Computed values

Task: estimate the r2SCAN result for LiPtIn2 (Fm-3m).
Answer: E_f -0.60 eV per atom

Task: estimate the PBE+D3(BJ) result for Sn7ZnO8 (Pmm2) (ε_biax = -0.5% in the (001) plane).
Answer: electron effective mass m* 0.36 m₀

Task: estimate the PBE result for HfTaW (Imma).
Answer: E_f -0.07 eV per atom

Q: What does r2SCAN give for a sheet of Bi3SbTe6 (uniaxially strained by +0.5% along a shortest lattice vector) (remark: doubtful)?
A: The conduction band minimum below the vacuum level is 4.42 eV.

Q: What does PBEsol give for FeInO3 (R32) (at 4 GPa)?
A: The volume per atom is 11.0 Å3/atom.
When FeInO3 (P63/mmc) at ambient pressure is measured, the volume is 11.67 Å³/atom (296 K, diffraction).

Task: estimate the PBEsol result for Ag5NiSn2 (Pmmn) (-0.8% biaxial strain in the (100) plane).
Answer: first-shell Ag bond distance (max.) 3.053 Å and strain perpendicular to the (100) plane 0.876 %

Q: What does MEAM (force field) give for MnCoNi2 (Pmmm) (ε_biax = +0.5% in the (010) plane)?
A: The E_strain is 0.356 meV/atom and the direction-averaged in-plane stress σip (positive for tension) is 1.003 GPa.

Task: estimate the vdW-DF-C09 result for Co3Zn2O8 (P63mc) (remark: doubtful: the gap is so narrow that the bands may be crossed or inverted).
Answer: calculated electronic band gap 0.09 eV

Q: What does PBEsol give for LiAg2H6 (P321)?
A: The cell parameter a is 4.624 Å, the c is 4.321 Å, the ρ is 4.747 g/cm^3 and the mean distance to the closest neighbouring atom is 1.823 Å.

Q: What does r2SCAN give for Ca2Sb (I4/mmm) (in the La2Sb lattice)?
A: The Voigt–Reuss–Hill shear modulus is 24.37 GPa, the polycrystalline Young's modulus (Hill) is 55.64 GPa, the C11 is 68.52 GPa, the C12 is 20.35 GPa, the C13 is 9.10 GPa and the C33 is 34.99 GPa.

Task: estimate the PBEsol result for MoPb2 (P6422).
Answer: cell parameter a 5.434 Å, c 7.548 Å, ρ 13.17 g/cm^3, mean distance to the closest neighbouring atom 2.952 Å, minimum distance from Pb to its nearest neighbors 2.952 Å and first-shell Pb bond distance (max.) 3.765 Å

Q: What does PBEsol give for NaInI2O6 (Pc) (ε_biax = -0.75% in the (001) plane)?
A: The volume per atom is 21.3 Å3/atom.

Q: What does rev-vdW-DF2 give for HfSSe (C2/m) (remark: without LO-TO splitting)?
A: The maximum zone-center phonon frequency (no LO-TO splitting) is 305 cm-1.

Q: What does PBE give for Ca2GaSbO6 (P4/mmm) (remark: without LO-TO splitting)?
A: The maximum zone-center phonon frequency (no LO-TO splitting) is 771 cm-1.

Q: What does r2SCAN give for GeC2O6 (C222)?
A: The calculated lowest direct bandgap is 4.638 eV.

Q: What does PET-OMat-S (machine-learned potential) give for RuCo6Ni (Pm)?
A: The volume per atom is 11.3 Å3/atom.

Task: estimate the MACE-MPA-0 (machine-learned potential) result for orthorhombic MnCoSi (Pnma) (applied [010]–[100] shear of +4.5%).
Answer: E_strain 10.13 meV/atom and shearing stress 5.996 GPa

Task: estimate the r2SCAN result for Ba10InAl10Bi (Pmm2) (+2.4% biaxial strain in the (001) plane).
Answer: first-shell Bi bond distance (max.) 3.801 Å and strain perpendicular to the (001) plane -1.110 %

Q: What does r2SCAN give for 312 MAX phase Ti3C2Sn?
A: The E_f is -0.93 eV per atom.

Task: estimate the PBE result for Si2Bi2O (I4/mmm).
Answer: volume per atom 30.7 Å3/atom

Task: estimate the r2SCAN result for PbSi7 (Pm).
Answer: E_f 0.17 eV per atom

Q: What does SevenNet-0 (machine-learned potential) give for MgCdSn2O4 (P3m1)?
A: The E_f is -1.34 eV per atom.

Q: What does PBEsol give for Hf2TiC2O (I4/mmm) (on the lattice of Hf2TiN2O)?
A: The mean distance to the closest neighbouring atom is 2.151 Å and the ⟨dNN⟩ (C site, 6-fold coordination) is 2.219 Å.

Task: estimate the PBE result for AuCu5Cl6 (R3) (remark: doubtful: the gap is so narrow that the bands may be inverted).
Answer: harmonic mean of the directional hole effective masses 0.682 m₀